{"formula": "trigonal Te", "measured": "bulk modulus 19.4 GPa (trigonal chain structure, high-pressure x-ray diffraction)", "xc": "PBEsol", "B0 [GPa]": 37}
{"formula": "CsCl-type MgPd", "sg": "Pm-3m, No. 221", "xc": "PBEsol", "B0 [GPa]": 104}